Calculated properties

formula & space group & system & functional & remark & result & lab value \\
\hline
Ti$_{3}$NbMoGa$_{3}$ & No. 99 & - & HSE12s & - & N(E) within ~0.2 eV of E$_{F}$ 0.664 states/eV per atom & - \\
AuPd2In & P4/mmm & - & LDA & without LO-TO splitting & highest Γ-point phonon frequency 197 cm^-1 & - \\
Pd$_{3}$In & No. 194 & - & MS-PBEl & doubtful: it includes the strain energy of another functional's geometry & E$_{form}$ -0.44 eV per atom & Pd3In (I4/mmm): formation enthalpy -212.6 kJ/mol (powder, 320 K, liquid-tin solution calorimetry) \\
cubic niobium carbide & - & +1.8% shear strain between [110] and [001] & BLYP & - & N(E) within ~0.2 eV of E$_{F}$ 0.398 states/eV per atom; Fermi velocity averaged over the Fermi surface 7.500 10⁵ m/s; total energy per atom referenced to zero strain 1.868 meV/atom; stress in shear 2.912 GPa & - \\
LaPdSi & No. 187 & +1.2% uniaxial strain along [1-100] & HSE06 & without LO-TO splitting & highest Γ-point phonon frequency 296 cm^-1 & - \\
HgCd$_{3}$ZnTe$_{5}$ & No. 160 & - & LDA & - & direction-averaged hole mass m$_{h}$ (harmonic mean) 0.090 m_e & - \\
Sn3C & P63mc & - & PBEsol & - & volume per atom 23.1 Å³/atom & - \\
Ni$_{2}$Ga$_{2}$Sn & No. 164 & - & PBEsol & - & elastic stiffness constant C$_{33}$ 256.5 GPa; elastic stiffness constant C$_{44}$ 50.83 GPa; intraband plasma frequency ω$_{p}$ (isotropic average) 5.001 eV; Drude ħω_p (ab-plane component) 5.325 eV; Drude plasma energy ħω_p along the c axis 4.279 eV; orientation-averaged ρλ product 14.74 10⁻¹⁶ Ω m² & - \\
RbKCaPbO$_{4}$ & No. 10 & - & optB88-vdW & - & E$_{form}$ -2.00 eV per atom & - \\
KCaSb & No. 194 & - & HSE06 & - & theoretical energy band gap 0.96 eV & - \\
VFeCoAl & No. 216 & - & LDA & - & theoretical energy band gap 0.00 eV & - \\
Pb$_{2}$Ge$_{3}$ & No. 160 & on the lattice of Sn2Ge3 & PBEsol & - & theoretical energy band gap 0.00 eV & - \\
TaIrAuNi & No. 119 & - & optB86b-vdW & - & volume per atom 14.8 Å³/atom & - \\
Cs$_{3}$AsO$_{4}$ (cesium arsenate) & No. 173 & - & HSE06 & without LO-TO splitting & highest Γ-point phonon frequency 806 cm^-1 & - \\
RhPt$_{2}$Zn & No. 65 & -3% biaxial strain in the (001) plane & r2SCAN & without LO-TO splitting & highest Γ-point phonon frequency 250 cm^-1 & - \\
KRbLaYTe$_{4}$ & No. 10 & - & r2SCAN & - & E$_{form}$ -1.71 eV per atom & - \\
Li₄OBrI & I4mm, No. 107 & - & MACE-MPA-0 (machine-learned potential) & - & softest optical mode frequency at q = 0 (negative if unstable) 60.48 cm^-1 & - \\
Ta$_{2}$GaB & No. 8 & - & MS-PBEl & - & theoretical energy band gap 0.00 eV & - \\
GaAl2P3 & P3m1 & +3% uniaxial strain along [0001] & PET-OMAD-S+D3(BJ) (machine-learned potential) & - & total energy per atom referenced to zero strain 7.784 meV/atom; σ$_{uniaxial}$ (tensile > 0) 4.216 GPa & - \\
Mn$_{2}$CoSn & No. 216 & +2.4% uniaxial strain along [111] & HSE06 & - & softest optical mode frequency at q = 0 (negative if unstable) 107.1 cm^-1 & - \\
Ga$_{2}$AlBN$_{4}$ & No. 111 & - & PBEsol & - & aggregate shear-wave velocity V$_{S}$ 5.267 km/s; Debye temperature from elastic wave velocities 819.0 K & - \\
GaAl2BAs4 & R3m & - & LDA & - & volume per atom 20.0 Å³/atom & - \\
Al₂GaInSb₄ & Amm2 & - & r2SCAN & - & bulk elastic modulus 52 GPa & - \\
Mg$_{2}$Zn$_{2}$SnSiO$_{8}$ & No. 12 & - & HSE06 & - & E$_{form}$ -2.18 eV per atom & - \\